First-principles data

Task: estimate the LDA result for MnTiTe8 (space group P422).
Answer: density of electronic states g(E) within roughly 0.2 eV on either side of the Fermi level 0.550 states/eV per atom and largest single-site spin moment (m_max) 3.430 μB

Q: What does MACE-MPA-0 (machine-learned potential) give for Zn3Be2Mg2S7 (space group Cm)?
A: The volume per atom is 19.2 Å³ per atom.

In experiments on CsFeO2 (Pbca), the ordered moment is 3.9 μB (for Fe, neutron powder diffraction).
Q: What does HSE06 give for CsFeO2 (space group Fd-3m) (remark: not the ground state)?
A: The largest single-site spin moment (m_max) is 4.175 μB.

Q: What does PBEsol give for VRbS2 (space group R-3m)?
A: The compression modulus is 60 GPa.

Task: estimate the HSE06 result for Cd2Zn4Mo (space group I4/mmm) (remark: doubtful: the average over energy may be far from the value at the Fermi level itself, and can even change the other way).
Answer: density of electronic states g(E) within roughly 0.2 eV on either side of the Fermi level 0.372 states/eV per atom

Q: What does r²SCAN give for GeTi4C4Sn (space group I-4)?
A: The me* is 1.26 m_e.

Measurements on WSe2 (P63/mmc) find a band gap of 1.2 eV (n-type).
Q: What does r2SCAN+rVV10 give for 2H-WSe2 (space group P63/mmc) (shear strain of +3.38% between the [11-20] and [1-100] directions)?
A: The theoretical bandgap is 1.11 eV.

Task: estimate the r²SCAN result for WB4 (space group Immm) (shear strain of +1.12% between the [100] and [010] directions).
Answer: density of electronic states g(E) within roughly 0.2 eV on either side of the Fermi level 0.077 states/eV per atom, energy relative to the unstrained structure 1.041 meV/atom and τ_shear 3.489 GPa

Task: estimate the TASK result for TiAl2BaO6 (space group R-3) (lattice parameters set to BaAl2HfO6 values).
Answer: optical absorption threshold at 10 per micron 4.204 eV, reflectivity at 589 nm 8.413 %, refractive index n (λ = 589 nm) 1.817, optical constant k at λ = 589 nm 0.000, refractive index n (λ = 193 nm) 1.987 and optical constant k at λ = 193 nm 0.278

When C8H22N2O20 (P-1) is measured, the optical gap is 4.01 eV.
Q: What does HSE06+D3(BJ) give for C8H22N2O20 (space group P-1)?
A: The theoretical lowest direct bandgap is 4.866 eV.

Task: estimate the WC result for AgLiCs2Br2Cl2 (space group Pmm2).
Answer: theoretical bandgap 2.51 eV

Q: What does r²SCAN give for CdCu2GeS4 (space group Pmn21) (under 12 GPa)?
A: The median optical transition energy is 5.676 eV.

Task: estimate the r2SCAN+rVV10 result for PtMo2VS8 (space group P2/m) (lattice parameters set to VMo2PtSe8 values).
Answer: density of electronic states g(E) within roughly 0.4 eV on either side of the Fermi level 0.491 states/eV per atom, spin polarization around the Fermi energy 31.34 % and largest single-site spin moment (m_max) 1.320 μB

Q: What does HSE06+D3 give for TlAgBr2Cl2 (space group Cm)?
A: The theoretical lowest direct bandgap is 2.075 eV.

Q: What does HSE06 give for C10H22MnN4O16P4 (space group P-1) (at 7.5 GPa)?
A: The total magnetic moment per atom is 0.09 μB per atom.

Q: What does PBEsol give for Ti2W2N3 (space group I4/mmm)?
A: The E_f is -1.17 eV atom⁻¹.

As measured, SnCo2Ti (Fm-3m) has a volume of 13.91 Å³/atom (diffraction).
Q: What does MACE-MPA-0 (machine-learned potential) give for Heusler SnCo2Ti (space group Fm-3m)?
A: The volume per atom is 13.9 Å³ per atom.

Q: What does PBEsol give for C49-TiSi2?
A: The density of electronic states g(E) within roughly 0.2 eV on either side of the Fermi level is 0.263 states/eV per atom.

Q: What does r2SCAN+D3(BJ) give for Li4SrP2 (space group Cmmm)?
A: The E_f is -0.73 eV atom⁻¹.

Task: estimate the PBEsol result for FeMnNi2 (space group P4/mmm).
Answer: volume per atom 10.7 Å³ per atom

Task: estimate the PBEsol result for Pt8La2P (space group Amm2) (uniaxial [100] strain of +1.6%).
Answer: density of electronic states g(E) within roughly 0.4 eV on either side of the Fermi level 0.461 states/eV per atom, energy relative to the unstrained structure 3.050 meV/atom and longitudinal stress in uniaxial tension (+) or compression (−) 3.368 GPa

Task: estimate the PET-OMat-S (machine-learned potential) result for Ti7W5 (space group Cmmm).
Answer: modulus of rigidity (Hill average) 43.67 GPa, Young's modulus (Voigt–Reuss–Hill average) 119.6 GPa, polycrystalline Poisson's ratio ν (Hill average) 0.370, speed of sound (longitudinal, polycrystalline) 4.491 km/s, polycrystalline transverse sound velocity 2.042 km/s and Debye temperature derived from elastic moduli 268.8 K

Q: What does GFN1-xTB (tight binding) give for rock-salt PbTe (shear strain of +2.4% between the [110] and [001] directions)?
A: The energy relative to the unstrained structure is 0.801 meV/atom and the τ_shear is 0.335 GPa.

Q: What does evGW@r2SCAN give for ZnBeSeTe (space group Pmm2) (-1% biaxial strain parallel to (010))?
A: The theoretical bandgap is 2.77 eV.

Q: What does GW (G0W0@r2SCAN) give for In3Al3Se2S4 (space group P1)?
A: The theoretical bandgap is 0.79 eV.

Task: estimate the HSE06 result for PtHfS2Se2 (space group Cm).
Answer: theoretical lowest direct bandgap 1.474 eV

Task: estimate the PBEsol result for AgMg2Br5 (space group Cmcm).
Answer: theoretical lowest direct bandgap 2.443 eV

Experiment gives unstrained Li2CN2 (tetragonal, I4/mmm) a = 3.69, c = 8.67 Å and a density of 1.51 g/cm³.
Q: What does PBEsol give for Li2CN2 (space group I4/mmm) (+0.5% biaxial strain parallel to (001))?
A: The a is 3.676 Å, the c-axis lattice parameter is 8.666 Å, the calculated density is 1.529 g/cm³, the mean NN distance is 1.565 Å, the minimum first-shell coordination distance d_min of N is 1.235 Å and the longest center-to-vertex distance in the N coordination polyhedron is 1.235 Å.

Task: estimate the r²SCAN result for Dy2O2Se (space group P-3m1) (remark: doubtful: it includes the strain energy of another functional's geometry).
Answer: E_f -3.27 eV atom⁻¹

Task: estimate the r²SCAN result for K2TaNbO6 (space group Cm).
Answer: minimum nearest-neighbour distance for Nb 1.888 Å

Q: What does PBEsol give for AgCuY2Se4 (space group C2/m) (C2/m atomic arrangement with 100% mixed pairs)?
A: The volume per atom is 23.6 Å³ per atom.

Q: What does PBEsol give for EuOF (space group R-3m)?
A: The E_f is -3.44 eV atom⁻¹.